Calculated properties

| Formula | Symmetry | System | Functional | Remark | Result | lab value |
|---|---|---|---|---|---|---|
| NaPt2Ga4 | Pnma, orthorhombic | - | r2SCAN | - | formation energy from the elements -0.56 eV/atom | - |
| Zn3Al2S6 | R3 | (10-10) surface | r2SCAN | - | surface energy γ 0.65 J m-2 | - |
| BiTiRuO6 | P312 | (2-1-12) surface | r2SCAN | - | surface energy γ 0.83 J m-2 | - |
| Hg15Cd16MnO16Se16 | P1 | - | r2SCAN | the magnetic order is undecided | site magnetic moment (max.) 3.81 μ_B; magnetic polarization J 0.04 T; magnitude of the spin polarization at the Fermi level 79 %; energetic preference for ferromagnetism over the lowest-lying alternative ordering -1 meV per magnetic atom | - |
| ZrNCl | R-3m | - | r2SCAN+rVV10 | - | atomic volume 17.3 Å^3/atom | volume 17.29 Å³/atom (diffraction) |
| MgGa2Te4 | I-4, tetragonal | - | r2SCAN+rVV10 | - | formation energy from the elements -0.57 eV/atom | - |
| Cu6TaO8 | I422, tetragonal | (1 0 0) slab | r2SCAN | - | surface energy γ 0.53 J m-2 | - |
| Mg2NbN3 | P21/c, monoclinic | neutral vacant N site (Va_N) | r2SCAN | - | change in total supercell magnetisation on introducing a vacancy 0.00 μ_B | - |
| Gd2GaSn | Amm2, orthorhombic | (0 0 1) slab | RPBE | - | hydrogen adsorption energy calculated with the RPBE functional -0.18 eV; chlorine adsorption energy calculated with the RPBE functional -2.27 eV; ΔE_H* − ΔE_Cl* (RPBE) 2.10 eV | - |
| ordered Ga0.25Al0.75 | Pm-3m, cubic | - | r2SCAN | - | formation energy from the elements 0.06 eV/atom | - |
| cubic BaZrO3 | Pm-3m | - | HSE06 | - | magnetization M 0.00 μB/atom | - |
| Zr2CoCuGe2 | P21/m, monoclinic | - | r2SCAN | - | atomic volume 15.9 Å^3/atom | - |
| Cu4Al3 | Pm | - | r2SCAN | - | formation energy from the elements -0.22 eV/atom | - |
| MoZn6 | Fm-3m, cubic | - | r2SCAN | - | theoretical bandgap energy 0.00 eV | - |
| Ra2Ru2O7 | R-3m, rhombohedral | - | r2SCAN | - | ρ 7.92 g/cc; energy relative to competing phases 298 meV atom⁻¹; atomization energy per atom 4.80 eV/atom | - |
| Ni5O8 | R-3m, rhombohedral | - | r2SCAN | - | atomic volume 10.1 Å^3/atom | - |